With PBEsol, we obtain for RuIn3 [P42/mnm] (uniaxial strain ε = -3% along [001]) a V/N of 21.8 Å³ per atom.

With LDA, we obtain for GaSbSe2Te [R3m] a V/N of 24.6 Å³ per atom.

Calculations on CeCu2SiGe [I4mm] (+0.8% (100) biaxial strain) with PET-OMat-S (machine-learned potential) yield a V/N of 17.1 Å³ per atom.

Calculations on CuZn4 [C2/m] (uniaxial strain ε = +3% along [100]) with PBE yield a V/N of 14.3 Å³ per atom.

Calculations on HfSn2SiO8 [Cmm2] with PBEsol yield a V/N of 11.1 Å³ per atom.

Calculations on InAlO3 [R3c] (+3% biaxial strain in the (0001) plane) with SevenNet-l3i5 (machine-learned potential) yield a V/N of 11.0 Å³ per atom.

Calculations on GaBP2 [P-4m2] with MACE-MPA-0 (machine-learned potential) yield a V/N of 15.6 Å³ per atom.

With SevenNet-0+D3(BJ) (machine-learned potential), we obtain for Al2GeSiO7 [Cm] a V/N of 10.6 Å³ per atom.

Calculations on PbCdTe2 [P3m1] with PET-OMat-S (machine-learned potential) yield a V/N of 42.2 Å³ per atom.

As measured, LiAg2Sn (Fm-3m) has a volume of 17.90 Å³/atom (293 K, diffraction). Calculations on Heusler LiAg2Sn [Fm-3m] with MACE-MPA-0 (machine-learned potential) yield a V/N of 18.4 Å³ per atom.

In experiments on Ta2O5 (Pmmm), the volume is 12.73 Å³/atom (diffraction). With MACE-MPA-0 (machine-learned potential), we obtain for Ta2O5 [Pmmn] (remark: doubtful) a V/N of 14.2 Å³ per atom.

Calculations on Mo2SeTe3 [Pm] (+2% biaxial strain in the (001) plane) with rev-vdW-DF2 yield a V/N of 24.7 Å³ per atom.

Calculations on Sr2ZrTiO6 [Amm2] (at a pressure of 2 GPa) with CHGNet 0.3.0 (machine-learned potential) yield a V/N of 13.6 Å³ per atom.

Calculations on Na3Co3GeO8 [P2/m] with SevenNet-l3i5 (machine-learned potential) yield a V/N of 10.5 Å³ per atom.

Experiment gives Al2O3 (C2/m) a volume of 9.37 Å³/atom (diffraction). Calculations on θ-Al2O3 with r²SCAN+rVV10 yield a V/N of 9.3 Å³ per atom.

When unstrained Ti3C2Si (P63/mmc) is measured, the volume is 11.89 Å³/atom (diffraction). With PBEsol, we obtain for Ti3C2Si MAX phase (+0.8% (0001) biaxial strain) a V/N of 11.9 Å³ per atom.